Benchmark for Ba2LaRuO6 (P-1)

Volume
- calculated, MACE-MPA-0+D3(BJ) (machine-learned potential): 15.83 Å³/atom
- calculated, PET-OMat-S (machine-learned potential): 16.05 Å³/atom
- calculated, HSE06 hybrid DFT: 15.51 Å³/atom
- calculated, r2SCAN meta-GGA: 15.68 Å³/atom
- calculated, SevenNet-0 (machine-learned potential): 16.14 Å³/atom
- calculated, LAK: 16.18 Å³/atom
- calculated, vdW-DF-cx: 15.58 Å³/atom
- calculated, DFT (PBEsol): 15.4 Å³/atom
- calculated, MACE-MPA-0 (machine-learned potential): 16.12 Å³/atom
- experiment: 15.59 Å³/atom (diffraction)